First-principles data

Within PET-OMAD-S (machine-learned potential), SrPbW$_2$O$_8$ (I$\bar{4}$) is found to have a polycrystalline shear wave velocity of 1.880 km/s and a θ$_D$ from the mean sound velocity of 256.7 K.
cassiterite (stannic oxide) (-1% biaxial strain in the (001) plane) was studied in PBE0, where its theoretical band-gap energy equals 3.59 eV. Experiment gives unstrained SnO2 (P42/mnm) a band gap of 3.6 eV (300 K, optical).
Within PBEsol, BaSi2 (P-3m1) (on the lattice of CaSi2) is found to have a N(E) within ~0.2 eV of E$_F$ of 0.350 states/eV per atom, an average Fermi velocity of 5.990 10⁵ m/s, a polarization-averaged intraband plasma energy of 4.499 eV, a c-axis Drude plasma frequency of 3.701 eV, a (ρλ)_avg over directions of 17.56 10⁻¹⁶ Ω m² and a resistivity–mean free path product in the basal plane of 15.57 10⁻¹⁶ Ω m².
Within r2SCAN, AlB2-type LuB2 (P6/mmm) is found to have a V/N of 11.2 Å^3/atom. In the lab, it shows a volume of 11.26 Å³/atom (diffraction).
ScGaN$_2$ (P3m1) (at 5 GPa) was studied in PBEsol (remark: without LO-TO splitting), where its top zone-centre optical mode equals 635 1/cm.
Within PBEsol, 3C-gallium(III) phosphide (-1.5% biaxial strain in the (001) plane) is found to have a V/N of 19.7 Å^3/atom. Measurements on unstrained GaP (F-43m) find a volume of 20.24 Å³/atom (diffraction).
D022 NbPd3 (I4/mmm) was studied in PBE+rVV10L, where its E$_{form}$ equals -0.44 eV atom⁻¹.
α-quartz silicon dioxide (+1% biaxial strain in the (0001) plane) was studied in PBE+D3(BJ), where its electron effective mass m* equals 0.51 m₀. When SiO2 (amorphous) is measured, the electron mass is 0.5 m_e (film, tunnelling effective mass, thermally grown thin oxide, Fowler-Nordheim tunnelling).
defect chalcopyrite HgAl$_2$Se$_4$ was studied in PET-OMAD-S (machine-learned potential), where its elastic tensor component C$_{44}$ equals 27.98 GPa, its Poisson's ratio (Voigt–Reuss–Hill average) equals 0.268, its longitudinal wave velocity of the polycrystalline aggregate equals 3.393 km/s, its polycrystalline shear wave velocity equals 1.911 km/s and its θ$_D$ from the mean sound velocity equals 215.6 K.
Within PBEsol, elpasolite cesium silver bismuth chloride is found to have an arithmetic mean of the Voigt and Reuss shear moduli of 10.04 GPa, a Young's modulus (Voigt–Reuss–Hill average) of 27.11 GPa, an elastic tensor component C$_{11}$ of 48.72 GPa, an elastic tensor component C$_{12}$ of 20.84 GPa and an elastic tensor component C$_{44}$ of 8.04 GPa. Measurements on it find a C11 of 42.8 GPa (single crystal, 293 K, Brillouin light scattering), a C12 of 21.2 GPa (single crystal, 293 K, Brillouin light scattering) and a C44 of 8.6 GPa (give or take 1, at 293 K, by Brillouin light scattering, on a single crystal).
Within LDA, antifluorite potassium telluride is found to have a V/N of 42.0 Å^3/atom. As measured, it has a volume of 46.50 Å³/atom (diffraction).
InCu$_2$Sb (P$\bar{6}$m2) was studied in r2SCAN, where its V/N equals 18.7 Å^3/atom.
CsN2 (I4/mmm) (on the lattice of CsO2) was studied in PBE, where its N(E) within ~0.2 eV of E$_F$ equals 0.596 states/eV per atom and its average Fermi velocity equals 4.014 10⁵ m/s.
NiCu$_3$ (Pm$\bar{3}$m) was studied in vdW-DF-cx (remark: doubtful), where its average Fermi velocity equals 4.406 10⁵ m/s.
Within PBEsol, TaTiMoP$_3$ (P3m1) is found to have an elastic tensor component C$_{33}$ of 392.9 GPa, an elastic tensor component C$_{44}$ of 189.3 GPa, a polarization-averaged intraband plasma energy of 1.975 eV, an unscreened plasma energy in the basal plane of 1.746 eV, a c-axis Drude plasma frequency of 2.367 eV and a (ρλ)_avg over directions of 30.10 10⁻¹⁶ Ω m².
Within TPSS, clausthalite (lead(II) selenide) is found to have a theoretical band-gap energy of 0.43 eV. Experimentally, PbSe (Fm-3m) has a band gap of 0.27 eV (approximate).
Within PBEsol, Heusler TiRu$_2$Al (Fm$\bar{3}$m) is found to have a N(E) within ~0.2 eV of E$_F$ of 0.882 states/eV per atom, an average Fermi velocity of 3.385 10⁵ m/s, a polarization-averaged intraband plasma energy of 4.879 eV and a (ρλ)_avg over directions of 8.148 10⁻¹⁶ Ω m².
Within PBEsol, Ti$_2$InGe (P6$_3$/mmc) is found to have a density of 6.240 g cm⁻³, a mean NN distance of 2.601 Å, a lattice parameter along the a axis of 3.456 Å, a c-axis length of 14.57 Å and a mean distance between the germanium site and the 6 closest atoms of 2.490 Å.
Within PET-OMat-S (machine-learned potential), NiSi2 (Fm-3m) (-2.25% uniaxial strain along [001]) is found to have a V/N of 13.3 Å^3/atom. Experimentally, unstrained NiSi2 (Fm-3m) has a volume of 13.17 Å³/atom (diffraction).
Within LDA, LiGaGe (F$\bar{4}$3m) is found to have a N(E) within ~0.2 eV of E$_F$ of 0.030 states/eV per atom.
Ta$_2$WN$_3$ (P$\bar{6}$) was studied in rVV10, where its N(E) within ~0.2 eV of E$_F$ equals 0.406 states/eV per atom.
Within PBEsol, gamma-TiAl (P4/mmm) (-1.6% uniaxial strain along [110]) is found to have an avg. transverse strain ε$_T$ of 0.591 %.
barium carbonate (R3m) (+4.5% uniaxial strain along [0001]) was studied in PBE+D3(BJ), where its strain energy per atom equals 1.875 meV/atom and its longitudinal stress in uniaxial tension (+) or compression (−) equals 1.109 GPa.
IrRhPt$_2$ (P3m1) was studied in PET-OMat-S (machine-learned potential), where its wavenumber of the lowest-lying optical phonon at the Brillouin zone centre (negative if imaginary) equals 49.08 1/cm.